Calculated properties

Within DFT (PBEsol), a (100)-oriented surface of MgHgSe2 (magnesium mercury selenide) [Pna2_1] (14.8 Å thick) is found to have a theoretical minimum direct energy gap of 1.190 eV.
Within DFT (r2SCAN), Ga substituting for Cu in delafossite CuAlO2 [R-3m] (1 in 7) is found to have a substitution energy E_sub of 0.48 eV.
The (110) surface of ZrPtZn2 [F-43m] (6.7 Å film) was studied in hybrid DFT (HSE06) (remark: doubtful: it includes the strain energy of another functional's geometry), where its surface energy σ equals 1.51 J m-2.
A (100)-oriented surface of MgIrP (magnesium iridium phosphide) [Pnma] (9.5 Å thick) was studied in r²SCAN+SOC (remark: doubtful: it includes the strain energy of another functional's geometry), where its surface energy σ equals 1.33 J m-2.
Br substituting for I (1-fold site) in AgTl2I3 [R-3] (1 in 18) was studied in MACE-MPA-0 (machine-learned potential), where its substitution energy E_sub equals -0.30 eV.
Ca4Pd2N (calcium palladium nitride) [I4/mmm] was studied in r²SCAN+rVV10, where its average DOS within approximately ±0.4 eV of the Fermi level equals 0.422 states/eV per atom.
When GaAs (F-43m) is measured, the Poisson's ratio is 0.244 (isotropic average of measured elastic constants), the longitudinal speed of sound is 5.24 km/s and the transverse speed of sound is 3.35 km/s (single crystal, 300 K, piezoelectrically active shear mode). When GaAs (phase not stated) is measured, the Debye temperature is 345 K (listed as high-temperature value). Within DFT (PBEsol), wurtzite GaAs [P6_3mc] is found to have a C44 of 34.58 GPa, a Poisson's ratio (Voigt–Reuss–Hill average) of 0.244, a v_L (polycrystal) of 4.874 km s⁻¹, a transverse sound velocity v_t of the polycrystalline aggregate of 2.835 km s⁻¹ and a θ_D from the mean sound velocity of 330.8 K.
A neutral O-site vacancy (site 5 of 8) in LiV3O8 (lithium vanadium oxide) [P2_1/m] (cell size N_atoms = 48) was studied in PBEsol+DMFT, where its largest paramagnetic-state d-shell local moment at long times equals 0.421 μB and its largest equal-time local magnetic moment of any d shell equals 1.544 μB.
Within DFT (r2SCAN), CaMg2Cu2 intermetallic [C2/m] is found to have an average DOS within approximately ±0.2 eV of the Fermi level of 0.417 states/eV per atom.
Ti on the Zn site (site 3 of 8) in ZnS (zinc sulfide) [P3m1] (sublattice concentration 1/24) was studied in DFT (r2SCAN), where its unit-cell edge length a equals 3.819 angstrom, its unit-cell edge length c equals 24.99 angstrom, its average nearest-neighbor distance at the 4-coordinate dopant site equals 2.435 angstrom and its ΔV/V (per-atom volumes) equals 0.787 %.
Within DFT-LDA, the (10-10) surface of NiAs-type MgSe [P63/mmc] (10.0 Å film) (remark: doubtful: it includes the strain energy of another functional's geometry) is found to have a surface energy σ of 0.76 J m-2.
Within hybrid DFT (HSE06), Sc substituting for Ca (site 1 of 2) in Ca3MnN4 [Pmn21] (1 in 12) is found to have an average DOS within approximately ±0.4 eV of the Fermi level of 0.004 states/eV per atom, a net spin magnetic moment per cell of 5 μB and a highest spin moment of any atom of 1.832 μB.
A (110)-oriented surface of PdAgZnIn intermetallic [F-43m] (6.8 Å thick) was studied in DFT (PBEsol), where its average DOS within approximately ±0.2 eV of the Fermi level equals 0.430 states/eV per atom.
B19′ TiPd (010) (11.3 Å thick) was studied in DFT (PBEsol), where its average DOS within approximately ±0.2 eV of the Fermi level equals 1.359 states/eV per atom.
A neutral native Ba interstitial in Ba2ZnN2 (barium zinc nitride) [I4/mmm] (cell size N_atoms = 25) was studied in DFT (r2SCAN), where its largest displacement magnitude among host-lattice atoms equals 0.634 angstrom.
A neutral Zr-on-Ti antisite in Zr2TiPtSi4 (zirconium titanium platinum silicide) [Pm] (32-atom supercell, referenced to the pure elements) was studied in SevenNet-l3i5 (machine-learned potential), where its energy of formation equals 0.01 eV.